Simulation summary

Crystal & Symmetry & System & Functional & Remark & ΔHf [eV atom⁻¹] & measured \\
\hline
B3NAsSb & P3m1 & - & PET-MAD-S 1.6 (machine-learned potential) & - & 0.38 & - \\
LaCu3Sn2 & P6/mmm & - & PET-OMat-S (machine-learned potential) & - & -0.16 & - \\
NaSb & P63/mmc & - & GGA-PBEsol & - & 0.38 & NaSb (P21/c): formation enthalpy -66.11 kJ/mol (selected value of Hultgren et al.) \\
Ga3AlB2N6 & Amm2, no. 38 & - & rev-vdW-DF2 & - & -0.49 & - \\
Cd2ZnSe3 & I-4m2, no. 119 & - & MS2 & - & -0.59 & - \\
cubic perovskite PbZrO3 & - & Pmmm initial structure & LDA & doubtful: it includes the strain energy of another functional's geometry & -2.73 & - \\
V3PdCu3Zn & P4mm, no. 99 & - & GGA-PBEsol & - & -0.04 & - \\
PbZnTe2 & P-6m2, no. 187 & - & LDA & doubtful: it includes the strain energy of another functional's geometry & -0.10 & - \\
KLaSn2O6 & I-42m, no. 121 & - & GGA-PBE & - & -2.09 & - \\
CuAgCl2 & P4/mmm, no. 123 & - & GGA-PBEsol & - & -0.28 & - \\
PdPtGeSi & Pmn21 & - & GGA-PBE & - & -0.54 & - \\
MnFeNi2 & C2/m, no. 12 & - & rSCAN & not the ground state; doubtful: it includes the strain energy of another functional's geometry & 0.03 & - \\
Ag3Cu3In2 & Pmm2, no. 25 & - & PET-OMat-S (machine-learned potential) & - & 0.04 & - \\
CdSnO3 & R32, no. 155 & - & MACE-MPA-0 (machine-learned potential) & - & -1.55 & - \\
Ba2HfZrO6 & P4/mmm, no. 123 & - & GGA-PBEsol & - & -3.39 & - \\
Cd5SeTe4 & R3m & - & r2SCAN+rVV10 & doubtful: it includes the strain energy of another functional's geometry & -0.54 & - \\
ZnSiSb2 & P3m1, no. 156 & - & GGA-PBE & - & 0.11 & - \\
AuNiB & Pmn21, no. 31 & - & SevenNet-l3i5 (machine-learned potential) & doubtful: it relaxed to a cell whose proportions differ from the given one's by over 8% & 0.10 & - \\
SnPt2S3Se3 & P3m1, no. 156 & - & MACE-MPA-0 (machine-learned potential) & doubtful: it includes the strain energy of another functional's geometry & -0.31 & - \\
Ni2Si5 & P4/mmm, no. 123 & - & GGA-PBE & - & -0.10 & - \\
Mg3Sn2O5 & I4/mmm & - & SevenNet-l3i5 (machine-learned potential) & doubtful: it relaxed to a cell whose proportions differ from the given one's by over 8% & -1.81 & - \\
MoReTe4 & - & sheet & PET-OMat-S (machine-learned potential) & - & -0.07 & - \\
NbMo & Pm-3m, no. 221 & - & r²SCAN & - & -0.13 & - \\
SnSi2CGe2 & Imm2, no. 44 & - & GGA-PBEsol & doubtful: it includes the strain energy of another functional's geometry & 0.19 & - \\